With PET-MAD-S 1.6+D3(BJ) (machine-learned potential), we obtain for tetragonal rutile SnO$_2$ a mean atomic volume of 12.0 Å³/atom. When it is measured, the volume is 11.97 Å³/atom (diffraction).

With PBEsol, we obtain for tetragonal AuSn$_2$ (I4/mmm, No. 139) a mean atomic volume of 22.9 Å³/atom. When AuSn2 (Pbca) is measured, the volume is 23.88 Å³/atom (diffraction).

Calculations on tetragonal SiS$_2$ (I$\bar{4}$2d, No. 122) with PBE yield a mean atomic volume of 23.1 Å³/atom. Measurements on SiS2 (I-42d) find a volume of 21.34 Å³/atom (diffraction).

Calculations on fcc Ru with PET-OMAD-S (machine-learned potential) yield a mean atomic volume of 13.4 Å³/atom. When Ru (P63/mmc) is measured, the volume is 13.57 Å³/atom (diffraction).

Calculations on tetragonal Ge$_3$C (P$\bar{4}$m2, No. 115) with PET-OMat-S (machine-learned potential) yield a mean atomic volume of 17.3 Å³/atom.

Calculations on InGaO3 (R-3) with PET-OMAD-S (machine-learned potential) yield a mean atomic volume of 11.2 Å³/atom. In experiments on InGaO3 (P63/mmc), the volume is 11.42 Å³/atom (diffraction).

Calculations on monoclinic Nb$_2$W$_2$S$_7$Se (Pm, No. 6) with PBE+D3(BJ) yield a mean atomic volume of 18.3 Å³/atom.

Calculations on cubic Ga$_4$Sb$_3$P (P$\bar{4}$3m, No. 215) with LDA yield a mean atomic volume of 25.6 Å³/atom.